[PBEsol] tetragonal perovskite strontium hafnate, uniaxially strained by -0.75% along [110] (remark: doubtful): hole effective mass mh* harmonically averaged over directions = 2.429 m_e
[WC] cubic PbVO3 [Pm-3m]: N(E) within ~0.2 eV of EF = 0.371 states/eV per atom
[r2SCAN] ordered TiNiSi0.5Ge0.5 [P21/m] (remark: doubtful: the average over energy may be far from the value at the Fermi level itself, and can even change the other way): N(E) within ~0.4 eV of EF = 0.483 states/eV per atom
[PET-OMat-S (machine-learned potential)] Mo4Au [Fmmm] (remark: without LO-TO splitting): ω_max(Γ) = 243 cm⁻¹
[vdW-DF-cx] PdAl2F5 [P4/mmm]: N(E) within ~0.2 eV of EF = 0.098 states/eV per atom
[PBEsol] ordered Cs2SrCl2I0.5Br1.5 [Amm2]: lowest zone-centre optic mode frequency (negative when imaginary) = -25.89 cm⁻¹, onset of the high-absorption region (α ≥ 10/μm) = 5.259 eV, optical constant n at 193 nm = 2.133
[PET-MAD-S 1.6 (machine-learned potential)] KAsSeTe [R3m]: C44 = 18.85 GPa, Poisson's ratio from the Hill-averaged bulk and shear moduli = 0.286, longitudinal sound velocity vl (polycrystalline) = 3.585 km s⁻¹, transverse sound velocity vt of the polycrystalline aggregate = 1.962 km s⁻¹, Debye temperature from elastic constants = 211.1 K
[HSE06] Gd2Ag2In [P4/mbm]: theoretical band gap = 0.00 eV
[r2SCAN] Ti2CoAl5 [P4/mmm], at p = 1.5 GPa: magnetization M = 0.19 Bohr magnetons per atom
[r2SCAN+D3(BJ)] C6H8O4 [P1], (010) in-plane biaxial strain of +1.2% (remark: doubtful): conduction-band effective mass = 2.75 m_e
[MS2] Ga2Se2Te [I41md], -0.5% biaxial strain in the (100) plane: hole effective mass mh* harmonically averaged over directions = 0.501 m_e, ΔE vs. the undeformed cell = 0.354 meV atom⁻¹, ⟨σ∥⟩ (tension positive) = -0.279 GPa
[r2SCAN] cesium manganese tribromide [P63/mmc] (remark: not the ground state): average volume per atom = 33.4 Å^3/atom [experiment: volume 32.76 Å³/atom (diffraction)]
[PET-OMAD-S (machine-learned potential)] SbSe2 [P-3m1] (remark: doubtful: it includes the strain energy of another functional's geometry): ΔE (vs. C2/m phase) = 42.30 meV atom⁻¹
[HSE06] tetragonal scheelite BiVO4 [I41/a], -3% uniaxial strain along [001]: theoretical band gap = 3.32 eV
[r2SCAN] Rb3FeH6 [Fm-3m]: formation energy from the elements = -0.14 eV per atom
[PBEsol] HfTa2Se4 [C2/m]: average volume per atom = 19.9 Å^3/atom